Calculations on ScBr2I (C2/m) with rVV10 yield a bulk modulus of 18 GPa.

Calculations on AgZnGaSe3 (Cm, no. 8) with DFT-PBEsol yield a bulk modulus of 61 GPa.

Calculations on Si3Ge2Sn (P3m1) with PET-OMat-S (machine-learned potential) yield a bulk modulus of 62 GPa.

With DFT-PBEsol, we obtain for ordered Mg0.5Hg0.5S (I-42d, no. 122) a bulk modulus of 59 GPa.

Calculations on GeSi11 (Pmm2, no. 25) with DFT (LDA) yield a bulk modulus of 95 GPa.

Calculations on Sc3SeS2 (Cmcm, no. 63) with SevenNet-l3i5 (machine-learned potential) yield a bulk modulus of 95 GPa.

Calculations on Sr2LaTaO6 (R-3, no. 148) with DFT-PBEsol yield a bulk modulus of 128 GPa.

Calculations on Zr2PtSi2 (P4/mbm, no. 127) with DFT-PBEsol yield a bulk modulus of 178 GPa.

Calculations on Zn6Te5S (Cm, no. 8) with PET-OMat-S+D3(BJ) (machine-learned potential) yield a bulk modulus of 26 GPa.

In experiments on PtAs2 (Pa-3), the bulk modulus is 220 GPa (high-pressure equation of state). With DFT-r2SCAN, we obtain for PtAs2 (C2/c) a bulk modulus of 104 GPa.

With DFT-PBEsol, we obtain for Pb2AlNbO6 (Fm-3m, no. 225) a bulk modulus of 185 GPa.

Calculations on Sn2TeS6 (P-31m, no. 162) with PET-OMat-S+D3(BJ) (machine-learned potential) yield a bulk modulus of 31 GPa.